Experimentally, Sc2H3P3O9 (P63/m) has a volume of 13.52 Å³/atom (293 K, diffraction). According to PBE, Sc2H3P3O9 in P63/m has a mean atomic volume of 14.5 Å^3/atom. Experiment gives Mg2Sn (Fm-3m) a shear modulus of 34.2 GPa (Voigt average from measured stiffnesses), a C11 of 82.4 GPa (sound velocities), a C12 of 20.8 GPa (sound velocities) and a C44 of 36.6 GPa (sound velocities). According to PBEsol, antifluorite dimagnesium stannide has a density of states within about 0.2 eV of the Fermi energy of 0.080 states/eV per atom, a G_Hill of 28.85 GPa, a Young's modulus (Voigt–Reuss–Hill average) of 71.03 GPa, an elastic stiffness coefficient c11 of 76.80 GPa, an elastic stiffness coefficient c12 of 27.62 GPa and an elastic stiffness coefficient c44 of 32.10 GPa. At the PBE level, BaPd5 in P6/mmm shows a mean atomic volume of 20.1 Å^3/atom. According to PET-OMat-S (machine-learned potential), a 2D slab of bismuth sulphide (strained +1% along both in-plane axes) has an energy difference ΔE with respect to the unstrained lattice of 1.081 meV atom⁻¹ and an average in-plane stress (tensile positive) of 0.449 N/m. According to PBE, Pt4CuAl10 in I4/mmm (uniaxial ε_[110] = +2.4%, ε_⊥ = 0) has a density of states within about 0.4 eV of the Fermi energy of 0.374 states/eV per atom, an energy difference ΔE with respect to the unstrained lattice of 4.810 meV atom⁻¹ and a longitudinal stress in uniaxial tension (+) or compression (−) of 3.663 GPa. At the HSEsol level, Ge7Si in P3m1 shows a calculated energy gap of 0.63 eV. According to PBE, GeBi2S2Te2 in I-4m2 (remark: doubtful: it includes the strain energy of another functional's geometry) has a heat of formation of -0.05 eV per atom. At the GFN1-xTB (tight binding) level, GaB7N4P4 in Pmm2 (at 3 gigapascals) shows a mean atomic volume of 11.6 Å^3/atom. At the PBE level, Cr3Fe3Sn2 in P-6m2 (+2% uniaxial strain along [0001]) shows a net spin moment of 0.90 μB/atom. At the PBE level, MnNiC2O6 in R-3 (in the CoNiC2O6 lattice) shows a largest local magnetic moment (spin contribution) of 4.434 μ_B. According to PBE+D3(BJ), BiSbSeTe2 in R3m (under biaxial strain of -0.75% in the (0001) plane) (remark: without LO-TO splitting) has a highest Γ-point phonon frequency of 173 cm^-1. As measured, unstrained BaTiO3 (R3m) has a volume of 12.84 Å³/atom (diffraction). According to rigid-ion Morse (force field), rhombohedral barium metatitanate in R3m (under uniaxial strain of +3% in the [0001] direction) (remark: doubtful) has a mean atomic volume of 13.1 Å^3/atom. According to HSE06, MgZnHf2O6 in R3 has a calculated E_g (direct) of 6.520 eV. According to PBE, GaAlN2 in P3m1 (under biaxial strain of -1% in the (0001) plane) has a m_e* of 0.23 m0. According to PBEsol, scandium orthotantalate in P-4m2 (at 4.5 gigapascals) has a length of lattice vector a of 3.465 Å, a lattice constant c of 5.078 Å, a ρ_calc of 7.896 g/cm³, an average nearest-neighbor distance of 2.011 Å, a min. Ta–1NN distance of 1.978 Å and a longest center-to-vertex distance in the Ta coordination polyhedron of 1.978 Å. At the PBEsol level, β-PtAl shows a density of states within about 0.2 eV of the Fermi energy of 0.335 states/eV per atom and a mean magnitude of the group velocity on the Fermi surface of 9.369 10⁵ m/s. According to PBEsol, In3Al4P3As4 in R3m (under biaxial strain of +1.6% in the (0001) plane) has a strain perpendicular to the (0001) plane of -0.889 %. According to PBE+D3(BJ), GaAl6As7 in R3m (remark: doubtful: it includes the strain energy of another functional's geometry) has a heat of formation of -0.41 eV per atom. According to PBEsol, W3Ta3Co7 in R3m has a ρ_calc of 15.07 g/cm³, an average nearest-neighbor distance of 2.479 Å, a length of lattice vector a of 4.748 Å, a lattice constant c of 25.51 Å and an average distance from the Ta site to its first coordination shell of 2.815 Å. At the r2SCAN level, YGa6 in Pm-3m shows a ρ_calc of 4.216 g/cm³, an average nearest-neighbor distance of 2.561 Å, a length of lattice vector a of 5.846 Å and an average nearest-neighbor distance at the 5-coordinate Ga site of 2.476 Å. According to PBEsol, Fe4Co in R-3m (-1.2% biaxial strain in the (0001) plane) (remark: doubtful) has a strain perpendicular to the (0001) plane of 0.528 %. At the PBEsol level, Al2NiAg in R3m shows a mean atomic volume of 14.5 Å^3/atom. At the PBE level, LiRuP in P-62m shows a calculated energy gap of 0.00 eV. According to PET-OMAD-S (machine-learned potential), Zn4SSeTe2 in P3m1 has a heat of formation of -0.52 eV per atom.